Calculated properties

## aluminum antimonate (AlSbO₄) in Cmmm, no. 65
HSE12 results
calculated band gap Eg: 4.6 eV

## Zr₂PtNiGe₂ in R3m, no. 160
PBEsol results
conduction-band effective mass: 1.30 mₑ

## Cs2Rb3AgO2Te in Pmm2
r2SCAN results
static εr: 8

## NbIr3 in Pm-3m
PBEsol+DMFT results
largest long-lived d-shell local moment in the paramagnetic state: 0.029 μ_B
maximum short-time (τ = 0) d-shell moment: 1.690 μ_B
quasiparticle mass enhancement: 1.011

## YZrSb in P4/nmm, no. 129
optB88-vdW results
cell volume per atom: 25 Å³ per atom

## LuTiN2 in R-3m
PBEsol results
remark: without LO-TO splitting
maximum zone-center phonon frequency (no LO-TO splitting): 609 cm-1

## WCu₄ in I4/m, no. 87
MACE-MPA-0 (machine-learned potential) results
remark: doubtful: it relaxed to a cell whose proportions differ from the given one's by over 8%
cell volume per atom: 13 Å³ per atom

## LaPdGa₂Si in Imm2, no. 44
PBEsol results
lowest Γ-point phonon frequency excluding acoustic modes (imaginary reported as negative): 48.63 cm-1
total EPC strength λ: 0.347
average distance an electron travels between collisions at room temperature: 8.493 nm

## Ag₂Hg₂Sc₂TeS₅ in P1, no. 1
PBEsol results
lowest Γ-point phonon frequency excluding acoustic modes (imaginary reported as negative): 22.34 cm-1

## Cd₃Zn₂Sn in P4/mmm, no. 123
BLYP results
density of states within about 0.4 eV of the Fermi energy: 0.358 states/eV per atom

## Rb2TeO4 in I-42m
SevenNet-0+D3(BJ) (machine-learned potential) results
remark: without LO-TO splitting
maximum zone-center phonon frequency (no LO-TO splitting): 765 cm-1

## In3GaS3Se3 in R3, -2% biaxial strain in the (0001) plane
HSE06 results
cell volume per atom: 22 Å³ per atom

## SrCd₂O₃ in Cmmm, no. 65
CHGNet 0.3.0 (machine-learned potential) results
cell volume per atom: 17 Å³ per atom

## rutile GeO2 in P42/mnm
LDA results
lowest Γ-point phonon frequency excluding acoustic modes (imaginary reported as negative): 148.5 cm-1
mean electronic dielectric constant ε∞: 4.298
isotropically averaged refractive index n(λ → ∞): 2.073
signed birefringence (nε − nω): 0.076
experimental value: electronic permittivity = 4.4 (along c), refractive index = 2.016 (crystalline, 6-coordinated Ge, at 589 nm, mean over crystal directions if anisotropic); GeO2 (hexagonal, P3121): size of the birefringence = 0.04

## Nb₂Pt in I4/mcm, no. 140, at a pressure of 9 GPa
r2SCAN results
remark: without LO-TO splitting
maximum zone-center phonon frequency (no LO-TO splitting): 283 cm-1

## LaAlBr6 in Fm-3m
PBEsol+SOC results
calculated smallest direct gap: 2.443 eV

## CuGaSn2O6 in R3
PBEsol results
bulk elastic modulus: 157 GPa

## Ag2ZnSiS4 in Pc, +1.5% biaxial strain in the (010) plane
PBEsol results
cell volume per atom: 20 Å³ per atom

## Ga₃AsSb₂ in P4̄m2, no. 115
HSE06 results
calculated band gap Eg: 0.6 eV

## cadmium diarsenide (CdAs₂) in I4₁22, no. 98, -1.5% [110] uniaxial strain
PET-OMat-S (machine-learned potential) results
remark: without LO-TO splitting
maximum zone-center phonon frequency (no LO-TO splitting): 243 cm-1

## Sr₂ZnCd₃Pb₂Si₂ in C2, no. 5
r2SCAN results
lowest Γ-point phonon frequency excluding acoustic modes (imaginary reported as negative): -30.69 cm-1

## TaB₂F₈ in C2/m, no. 12
HSE06+D3(BJ) results
calculated band gap Eg: 0.0 eV

## InGa₃AlP₅ in Cm, no. 8
LDA results
calculated band gap Eg: 1.3 eV

## MgCdHg₄Te₆ in P3m1, no. 156, (0001) plane strained biaxially by +1.5%, remaining dimensions unchanged
r2SCAN results
average nearest-neighbor distance: 2.858 Å
shortest Te–neighbor distance in the first coordination shell: 2.825 Å
longest Te bond length in the first coordination shell: 2.882 Å

## Ga5AlN4As2 in P3m1
PBEsol results
density of states within about 0.4 eV of the Fermi energy: 0.132 states/eV per atom
Hill shear modulus: 51.22 GPa
polycrystalline Young's modulus (Hill): 134.4 GPa
stiffness matrix element C11: 179.8 GPa
stiffness matrix element C12: 76.63 GPa
stiffness matrix element C13: 87.32 GPa

## digallium pentatelluride (Ga₂Te₅) in I4/m, no. 87, +1.2% [001] uniaxial strain
r2SCAN results
static εr: 22

## FeCo2Ga in Fm-3m, -0.75% uniaxial strain along [111]
r2SCAN results
density of states within about 0.2 eV of the Fermi energy: 0.388 states/eV per atom
Fermi-surface average of vF: 4.989 10⁵ m/s
spin polarisation in the vicinity of the Fermi level: -5.25 %
largest local magnetic moment (spin contribution): 2.958 μ_B
energy relative to the unstrained structure: 0.701 meV per atom
uniaxial stress (+ tensile, − compressive): -2.794 GPa

## PdCuZn₂ in Fm3̄m, no. 225
r2SCAN results
mass per unit volume: 9.384 g cm⁻³
average nearest-neighbor distance: 2.585 Å
a-axis length: 5.971 Å
average distance from the Zn site to its 8 nearest neighbors: 2.585 Å

## WMoTe4 in P-6m2
SOGGA results
calculated band gap Eg: 0.8 eV

## kesterite Cu2ZnGeS4 in I-4, +2% biaxial strain in the (100) plane
PET-OMAD-S+D3(BJ) (machine-learned potential) results
remark: without LO-TO splitting
maximum zone-center phonon frequency (no LO-TO splitting): 370 cm-1

## L12 Pd₃Sn, (111) plane strained biaxially by +1.5%, remaining dimensions unchanged
SG4 results
lowest Γ-point phonon frequency excluding acoustic modes (imaginary reported as negative): 106.2 cm-1

## CaLa₂SiN in P4/mmm, no. 123
PBEsol results
cell volume per atom: 23 Å³ per atom